DFT results

Li3ScBi2 (space group P-3m1) by SevenNet-0 (machine-learned potential) → elastic constant C44 16.48 GPa, Poisson's ratio (Hill average) 0.312, longitudinal speed of sound in a polycrystal 3.223 km/s, transverse speed of sound in a polycrystal 1.686 km/s, elastic Debye temperature 203.0 K
La2PtAs2 (space group P6_3/mmc) by LAK → density of states within about 0.2 eV of the Fermi level 0.131 states/eV per atom
Na3Ag3Sb2 (space group R-3m) by HSE → onset of strong absorption (10 per μm) 1.420 eV, reflectance at 589 nm 42.69 %, refractive index at 589 nm 4.394, extinction coefficient at 589 nm 1.255, refractive index at 193 nm 0.903, extinction coefficient at 193 nm 1.606
KCaTa2O6 (space group Cmmm) by TPSS → density of states within about 0.2 eV of the Fermi level 0.170 states/eV per atom
CsMnBr3 (cesium manganese bromide) (space group P6_3/mmc), (0001) plane strained biaxially by +2% by r²SCAN (remark: not the ground state) → largest spin moment on one atom 4.602 μB, orbital moment of the most magnetic element 0.013 μB, energy relative to the unstrained cell 2.634 meV/atom, mean in-plane stress, positive in tension 0.595 GPa; vs observed: unstrained CsMnBr3 (CsNiCl3 type, P63/mmc): ordered moment = 3.5 μB (for Mn, 4.5 K)
CoPd5 (space group Cmmm), at 5 GPa by r²SCAN-L → magnetic moment 0.62 μB per atom
Mg2Ni10As3P (space group C2), +3% biaxial strain in the (010) plane by SCAN+rVV10 → density of states within about 0.4 eV of the Fermi level 0.609 states/eV per atom
MgHg4Se2Te3 (space group R3m), on the lattice of MgCd4Se2Te3 by GGA-PBEsol → computed band gap 0.00 eV
SmAsO4 (space group I41/a) by GGA-PBEsol → lattice constant a 5.081 Å, lattice constant c 11.30 Å, density 6.586 g/cm³, mean distance to the nearest neighbour 1.825 Å
ZrPt7 (space group Fm-3m), ε_[111] = +1.5%, uniaxial by r²SCAN → density of states within about 0.2 eV of the Fermi level 0.958 states/eV per atom, energy relative to the unstrained cell 2.600 meV/atom, uniaxial stress, positive in tension 3.550 GPa
K2PtF6 (potassium hexafluoroplatinate(IV)) (space group P-3m1) by DFT-LDA → formation energy -2.37 eV per atom; vs observed: formation enthalpy = -2055 kJ/mol (at 298 K, by solution calorimetry)
Zr3NiO (space group Cmcm) by SG4 → computed band gap 0.00 eV